Calculated properties

crystal & space group & case & functional & mean atomic volume [Å3/atom] & experiment \\
\hline
YInN2 & P-3m1 & at 4 GPa & PET-OMat-S (machine-learned potential) & 13.6 & - \\
HfSiO$_4$ (hafnium silicate) & I$\bar{4}$m2 & - & LDA & 11.0 & HfSiO4 (I41/amd): volume 10.73 Å³/atom (diffraction) \\